DFT results

1. Tl2CsScF6 (I4/m): r2SCAN mass density 5.770 g cm⁻³, average nearest-neighbor distance ⟨dNN⟩ 2.261 Å, length of lattice vector a 6.462 Å, c lattice constant 9.657 Å, mean bond length between the Tl site and its 4 nearest neighbours 2.815 Å
2. Ga2Al5As7 (C2), ordered C2 structure with 52% unlike-atom pairs: GFN1-xTB (tight binding) energy relative to the C2 ordering with 48% unlike pairs -1.521 meV/atom
3. anatase IrO2 (I41/amd): r2SCAN+D3(BJ) computed energy gap 0.00 eV [observed: IrO2 (rutile, P42/mnm): band gap 0 eV (metallic, no gap)]
4. MnZn5O6 (Cm): MACE-MPA-0 (machine-learned potential) (remark: not the ground state) bulk modulus B0 127 GPa
5. Sn (Pm-3m): PBE volume 29.3 Å³ per atom [observed: Sn (I41/amd): volume 27.06 Å³/atom (298 K, diffraction)]
6. Ti3HfCP3 (R3m), uniaxially strained by -4.5% along [0001]: PET-OMat-S (machine-learned potential) volume 14.5 Å³ per atom
7. In2AlAs3 (P3m1): PET-MAD-S 1.6+D3(BJ) (machine-learned potential) lowest q = 0 optical phonon frequency ν_opt (minus sign if imaginary) 41.42 cm-1
8. TiVO4 (P21/c), (001)-plane biaxial strain: -1.5%: HSE06 maximum local spin moment 0.990 μ_B